DFT results

With PBEsol, we obtain for SiO2 (C2/c) (-4.5% uniaxial strain along [010]) a CBM effective mass of 0.53 m_e. Experiment gives SiO2 (amorphous) an electron mass of 0.5 m_e (film, tunnelling effective mass, thermally grown thin oxide, Fowler-Nordheim tunnelling).

Calculations on CaF2-type PtGa2 with MACE-MPA-0 (machine-learned potential) (remark: without LO-TO splitting) yield a highest-frequency Γ mode without LO–TO splitting of 155 cm^-1.

Calculations on LuGaAl2S6 (R3) with PBE yield a computed band gap of 1.8 eV.

With PBEsol, we obtain for Te (C2/m) (at 1 GPa) a mean atomic volume of 30 Å³/atom. When Te (P3221) at ambient pressure is measured, the volume is 33.77 Å³/atom (diffraction).

Calculations on GeSiCSn (P3m1) (at 4 GPa) with PBEsol yield a lattice parameter a of 3.621 Å, a unit cell dimension c of 18.51 Å, a density of 5.486 g/cc, a mean nearest-neighbour distance of 2.106 Å, a shortest Si nearest-neighbour distance of 1.856 Å and a longest Si–X distance (X = first-shell neighbor) of 1.883 Å.

Calculations on KBr (P6_3/mmc) with PBEsol yield a density of 2.291 g/cc, a mean nearest-neighbour distance of 3.203 Å, a lattice parameter a of 5.547 Å, a unit cell dimension c of 6.474 Å and a d_min(K–any atom) of 3.203 Å. In the lab, KBr (cubic, Fm-3m) shows a density of 2.75 g/cm³ (specific gravity).

Calculations on LaAl4 (I4/mmm) (with the lattice vectors of SrAl4) with PET-OMat-S (machine-learned potential) (remark: without LO-TO splitting) yield a highest-frequency Γ mode without LO–TO splitting of 339 cm^-1.

Calculations on InBSb2 (R3m) with SCAN (remark: doubtful: it includes the strain energy of another functional's geometry) yield a formation energy of 0.4 eV/atom.

Calculations on PbGeTi2O6 (I4mm) with PBE+U yield a mean atomic volume of 14 Å³/atom.

Calculations on HgMnS2 (Cm) (with the lattice vectors of CdMnS2) with AM05 yield a maximum local spin moment of 4.165 μ_B.

With r²SCAN, we obtain for Ca4PdO6 (R-3c) (-3.6% (0001) biaxial strain) a CBM effective mass of 1.65 m_e.

With EAM (force field), we obtain for CoAl3 (P4/mmm) ([100] axis strained uniaxially by +1.2%) a lowest zone-centre optic mode frequency (negative when imaginary) of 132.9 cm^-1.

Calculations on ordered NbAs0.5P0.5 (Imm2) with PBE yield a mean atomic volume of 17 Å³/atom.

With PBEsol, we obtain for Fe2CoPd (R-3m) (with the lattice vectors of Fe2CoNi) a mean nearest-neighbour distance of 2.408 Å and an average distance from the Pd site to its 12 nearest neighbors of 2.524 Å.

Calculations on ZrSi3C2Ge2 (Cmm2) (at 5 GPa) with PET-OMat-S (machine-learned potential) yield a mean atomic volume of 16 Å³/atom.

With rev-vdW-DF2, we obtain for ordered PdSe1.5S0.5 (P2_1) (-1% (001) biaxial strain) a lattice parameter a of 5.721 Å, a lattice parameter b of 5.816 Å, a unit cell dimension c of 7.589 Å, a density of 6.337 g/cc, a mean nearest-neighbour distance of 2.351 Å and a shortest Pd nearest-neighbour distance of 2.357 Å.

Calculations on InAlAsP (Pmm2) (+1% uniaxial strain along [100]) with PET-OMAD-S (machine-learned potential) yield a mean atomic volume of 24 Å³/atom.

With PBEsol, we obtain for a two-dimensional structure of ZrSnS4 (uniaxial strain ε_yy = +0.75%, y in-plane and ⊥ shortest lattice vector) a lattice parameter a of 3.625 Å, a lattice parameter b of 6.425 Å, a mean nearest-neighbour distance of 2.546 Å, a height difference Δz between the highest and lowest atoms of 2.919 Å, a shortest Zr nearest-neighbour distance of 2.544 Å and a longest Zr–X distance (X = first-shell neighbor) of 2.616 Å.

Calculations on Pt2SnTe6 (P-3m1) with PBE+D3(BJ) yield a mean atomic volume of 26 Å³/atom.

With AM05, we obtain for LiYPCl (R3m) (+1.5% (0001) biaxial strain) a computed band gap of 2.0 eV.

Calculations on PdNi3Ge2Si2 (Pm) (-1.5% (001) biaxial strain, out-of-plane dimension fixed) with PET-OMat-S (machine-learned potential) yield a strain-induced change in total energy of 6.470 meV per atom and an average in-plane stress (σ_xx + σ_yy)/2 (tensile > 0) of -5.261 GPa.

Calculations on zinc-blende GaP (F-43m) with SCAN yield a CBM effective mass of 0.32 m_e. Measurements on it find an electron mass of 0.35 m_e (zincblende).

Calculations on GaAl5As6 (Pmm2) (+3% biaxial strain in the (001) plane) with GFN1-xTB (tight binding) yield a strain-induced change in total energy of 8.669 meV per atom and an average in-plane stress (σ_xx + σ_yy)/2 (tensile > 0) of 2.003 GPa.

With PBEsol, we obtain for Ba2ZrPbO6 (P4/mmm) (-1.5% (001) biaxial strain) (remark: doubtful: the gap is so narrow that the bands may be inverted) a CBM effective mass of 0.16 m_e.

Calculations on BaSr2Zr3O9 (P4/mmm) with LDA (remark: doubtful: it includes the strain energy of another functional's geometry) yield a formation energy of -3.6 eV/atom.

With PBEsol, we obtain for Cu2O (Pn-3m) (+6.75% shear strain between [001] and [110]) a strain-induced change in total energy of 0.765 meV per atom.

With PBE, we obtain for Zn4S2SeTe (P3m1) a mean atomic volume of 23 Å³/atom.

Calculations on LiTaSe3 (R-3c) with PET-OMAD-S (machine-learned potential) yield a lowest zone-centre optic mode frequency (negative when imaginary) of -183.6 cm^-1.

Calculations on Mn2AlB2 MAB phase with PBE yield a mean atomic volume of 9 Å³/atom. Measurements on it find a volume of 9.35 Å³/atom (diffraction).

With MACE-MPA-0 (machine-learned potential), we obtain for NbRu3Al2 (Cmmm) ([001] axis strained uniaxially by +3.6%) a strain-induced change in total energy of 17.78 meV per atom and a uniaxial stress σ (positive in tension) of 10.41 GPa.

Calculations on Pb2SnSe3 (P-3m1) (at 1 GPa) with MACE-MPA-0 (machine-learned potential) yield a lowest zone-centre optic mode frequency (negative when imaginary) of 44.14 cm^-1.

With RPBE+D3, we obtain for KInP2S7 (C2) (remark: doubtful) a direction-averaged hole mass m_h (harmonic mean) of 1.305 m_e.